First-principles data

When Ba<sub>3</sub>V<sub>2</sub>O<sub>8</sub> in R-3m, No. 166 is calculated with DFT-HSE06, the volume is 15.9 Å³/atom. In the lab, it shows a volume of 15.79 Å³/atom (diffraction).
When Ba<sub>2</sub>MnUO<sub>6</sub> in I4/m, No. 87 is calculated with r2SCAN+U, the volume is 15.3 Å³/atom.
We ran DFT-r2SCAN on LiRu<sub>7</sub> in P-3m1, No. 164 and found that its volume is 13.8 Å³/atom.
When ScCoSi in P-62m, No. 189 is calculated with DFT-r2SCAN, the volume is 14.8 Å³/atom.
When Hg<sub>4</sub>CdTe<sub>5</sub> in P2<sub>1</sub>, No. 4 is calculated with r2SCAN+rVV10, the volume is 37.5 Å³/atom.
We ran r2SCAN+rVV10 on Cu16Cd8Sn7MoTe24Se7Br in Cm and found that its volume is 28.2 Å³/atom.
We ran r2SCAN+U on Ca<sub>7</sub>YCr<sub>7</sub>SiO<sub>32</sub> in I222, No. 23 and found that its volume is 13.5 Å³/atom.
When Pb15PtS32 in C2 (no spin) is calculated with DFT-HSE06, the volume is 24.1 Å³/atom.
When Ag<sub>4</sub>CuCd<sub>7</sub>In<sub>4</sub>Se<sub>15</sub>I in P1, No. 1 is calculated with HSEsol, the volume is 27.5 Å³/atom.
When Li<sub>3</sub>InV<sub>2</sub>O<sub>8</sub> in C2/m, No. 12 is calculated with DFT-r2SCAN, the volume is 11.2 Å³/atom.
We ran DFT-r2SCAN on α-MnTe in P63/mmc and found that its volume is 24.5 Å³/atom. Experiment gives it a volume of 25.70 Å³/atom (300 K, diffraction).
We ran DFT-HSE06 on MgZnSi<sub>2</sub>P<sub>4</sub> in I-4, No. 82 and found that its volume is 20.0 Å³/atom.
When FeIn<sub>31</sub>O<sub>48</sub> in R-3, No. 148 is calculated with DFT-r2SCAN, the volume is 13.0 Å³/atom.
When stannite Cu<sub>2</sub>CdGeSe<sub>4</sub> is calculated with DFT-r2SCAN, the volume is 23.1 Å³/atom.
When Zr<sub>5</sub>Ir<sub>3</sub>Au<sub>7</sub> in Cm, No. 8 is calculated with DFT-r2SCAN, the volume is 18.2 Å³/atom.
When Ba2LuHO3 in P4/nmm is calculated with r2SCAN+rVV10, the volume is 18.1 Å³/atom.
We ran DFT-r2SCAN on TlCeSe<sub>2</sub> in R-3m, No. 166 and found that its volume is 31.7 Å³/atom.
We ran DFT-PBEsol on Ba<sub>3</sub>YIn<sub>2</sub>O<sub>4</sub> in P-42m, No. 111 and found that its volume is 22.4 Å³/atom.
We ran PBE0 on Ba<sub>23</sub>Sr<sub>6</sub>NiO<sub>30</sub> in P1, No. 1 and found that its volume is 20.2 Å³/atom.
When Li3Zn4NbS8 in P-4 is calculated with DFT-r2SCAN, the volume is 20.5 Å³/atom.
When PtTi<sub>16</sub>V<sub>7</sub>O<sub>40</sub> in P-1, No. 2 is calculated with r2SCAN+U, the volume is 10.8 Å³/atom.
We ran DFT-r2SCAN on Mg9W12(OH)2S24Cl16 in P3 and found that its volume is 20.9 Å³/atom.
When KLa(O<sub>2</sub>)<sub>2</sub> in C2/m, No. 12 is calculated with r2SCAN+rVV10, the volume is 14.7 Å³/atom.
When ZrNTe in P4/nmm, No. 129 is calculated with DFT-r2SCAN, the volume is 22.9 Å³/atom.